Lattice constant c, by material and method

zircon-type GdCrO4
- calculated, DFT-PBEsol: 6.256 Å
- expt.: 6.315 Å (diffraction)

RbLiCrO4 (P63)
- calculated, DFT-r2SCAN: 9.196 Å
- calculated, DFT-HSE06: 9.205 Å
- expt.: 9.147 Å (diffraction)
- expt.: 9.14 Å (diffraction)

delafossite LaCuO2
- calculated, DFT-PBEsol: 16.81 Å
- calculated, DFT-PBE: 17.03 Å
- calculated, DFT (LDA): 16.55 Å
- calculated, PBE0: 17.03 Å
- calculated, DFT-HSE06: 17.04 Å
- expt.: 17.1 Å (diffraction)
- expt.: 17.092 Å (delafossite)

Pb2MnO4 (P-421c)
- calculated, optB88-vdW: 5.179 Å
- calculated, DFT-PBEsol: 5.117 Å
- calculated, DFT-r2SCAN: 5.128 Å
- calculated, r2SCAN0: 5.079 Å
- calculated, DFT (LDA): 5.061 Å
- expt.: 5.142 Å (diffraction)

Zr3Al2 (P42/mnm)
- calculated, DFT-r2SCAN: 6.981 Å
- expt.: 6.998 Å (Zr3Al2 type)
- expt.: 7.012 Å (tetragonal)
- expt.: 6.996 Å (tetragonal)

Hf2InC MAX phase
- calculated, DFT-PBEsol: 14.7 Å
- calculated, DFT-PBE: 14.89 Å
- calculated, DFT (LDA): 14.55 Å
- calculated, DFT-HSE06: 14.82 Å
- calculated, DFT-r2SCAN: 14.78 Å
- expt.: 14.73 Å (Cr2AlC type)
- expt.: 14.723 Å (powder)
- expt.: 14.74 Å (powder, X-ray diffraction)

EuAuSb (P63/mmc)
- calculated, DFT (LDA): 7.908 Å
- calculated, DFT-PBEsol: 8.066 Å
- calculated, PBE0: 8.619 Å
- calculated, DFT-r2SCAN: 8.45 Å
- calculated, DFT-PBE: 8.361 Å
- expt.: 8.486 Å (Ni2In type, powder, X-ray diffraction)
- expt.: 8.488 Å (X-ray diffraction)

LiCoO2 (P63mc)
- calculated, DFT-PBE: 9.508 Å
- expt.: 9.52 Å (O2)

ilmenite-type MnGeO3
- calculated, PBE+U: 14.56 Å
- calculated, DFT-PBEsol: 14.31 Å
- calculated, DFT-r2SCAN: 14.37 Å
- calculated, DFT-PBE: 14.52 Å
- expt.: 14.331 Å (ilmenite)
- expt.: 14.324 Å (X-ray diffraction)
- expt.: 14.32 Å (ilmenite, high-pressure phase)

HoNiB4 (I4/mmm)
- calculated, DFT-PBE: 8.494 Å
- expt.: 8.506 Å (298 K)

hexagonal MnPtGa (P63/mmc)
- calculated, DFT-r2SCAN: 5.588 Å
- calculated, DFT (LDA): 5.255 Å
- calculated, DFT-PBE: 5.531 Å
- calculated, AM05: 5.383 Å
- calculated, DFT-PBEsol: 5.39 Å
- expt.: 5.576 Å (diffraction)

PrRh2Si2 (I4/mmm)
- calculated, DFT-PBEsol: 10.02 Å
- expt.: 10.138 Å (ThCr2Si2-type body-centred tetragonal, single crystal, powder x-ray diffraction)